First-principles data

[r2SCAN+D3(BJ)] carbon disulfide (CS2) [C2/c] (remark: without LO-TO splitting): highest-frequency Γ mode without LO–TO splitting = 1538 cm-1; vs observed: CS2 (Cmce): highest zone-centre phonon 1530 cm⁻¹ (ATR infrared)
[M06-2X] AsBeNa [P6_3/mmc]: calculated band-gap energy = 4.08 eV
[r2SCAN meta-GGA] Cu10InSn [C2/m]: crystallographic density Dx = 9.188 g/cm^3, mean nearest-neighbour distance = 2.546 Å, average distance from Sn to its 12 nearest neighbors = 2.686 Å, average distance from In to its 12 nearest neighbors = 2.690 Å
[r2SCAN+rVV10] MoNbW2C2 [Pm]: E_form = -0.21 eV per atom
[r2SCAN meta-GGA] Au3C6Li2Na [R32]: hole effective mass mh* harmonically averaged over directions = 0.925 m_e, highest Γ-point phonon frequency of the simulation cell = 2030 cm-1, enthalpy of mixing ΔH_mix from the P-6m2 end members LiAuC2 and NaAuC2 = 1.734 meV/atom
[PET-OMAD-S (machine-learned potential)] C4Si3Ti [Amm2]: K0 = 194 GPa
[optB88-vdW] AuPt2Zn3 [P4/mmm]: calculated band-gap energy = 0.00 eV
[r2SCAN meta-GGA] Rb2GaH5 [I4mm]: E_form = -0.20 eV per atom